DFT results

Crystal; Space group; System; Theory; Remark; Result; experimental value
Pt2NiCu3; C2/m; -; DFT-LDA; -; electronic density of states near the Fermi level (within about 0.2 eV) 0.597 states/eV per atom; -
rhombohedral Ag4GeSb3Te8; R-3m; neutral V_Ag (site 1 of 2), supercell size: 32 atoms, reference: pure elements; r2SCAN+SOC; doubtful: it includes the strain energy of another functional's geometry; formation energy 0.10 eV; -
tetragonal RhCu2In; P4/mmm; Ag_Rh, 1 out of 8; r²SCAN; -; electronic density of states near the Fermi level (within about 0.4 eV) 0.282 states/eV per atom; -
monoclinic KFeAgF6; C2; -; GGA-PBEsol; -; minimum optical phonon frequency ω_min at the Γ point (imaginary modes negative) 53.48 1/cm; -
MoRu4Al3; I4/mmm; Cu substituting for Ru, 1 in 16; GGA-PBEsol; doubtful; energy of substitution 0.73 eV; -
monoclinic ordered GaTe0.5Se0.5; C2/m; 2D sheet, 3-layer slab; HSE12; -; "calculated Eg (direct) 1.821 eV; hole effective mass (harmonic mean over directions) 3.379 mₑ"; GaTe0.5Se0.5 (alloy, monoclinic, C2/m): band gap 1.8 eV (nanostructure, photoluminescence)
tetragonal ScCu5Sn2; P4/mmm; Nb_Sc, 1 out of 4; vdW-DF2; doubtful: it includes the strain energy of another functional's geometry; energy of substitution 1.57 eV; -
monoclinic Cu3Al; C2/m; -; vdW-DF3-opt1; doubtful: the k-mesh, or the interpolation on it, may be too coarse; electronic density of states near the Fermi level (within about 0.4 eV) 0.273 states/eV per atom; -
tetragonal Y2Sc2O; P4/mmm; neutral V_Sc (14-fold site), supercell size: 30 atoms, reference: pure elements; r²SCAN; -; formation energy 2.84 eV; -
BaSrAu4; Immm; -; r²SCAN; -; volume 26.9 Å3/atom; -
tetragonal Mg5Ga4Al4; I4/m; -; HSE; -; electronic density of states near the Fermi level (within about 0.4 eV) 0.312 states/eV per atom; -
KLiO; Cmce; -; PBEsol+D3(BJ); doubtful: it includes the strain energy of another functional's geometry; E_f -1.54 eV atom⁻¹; -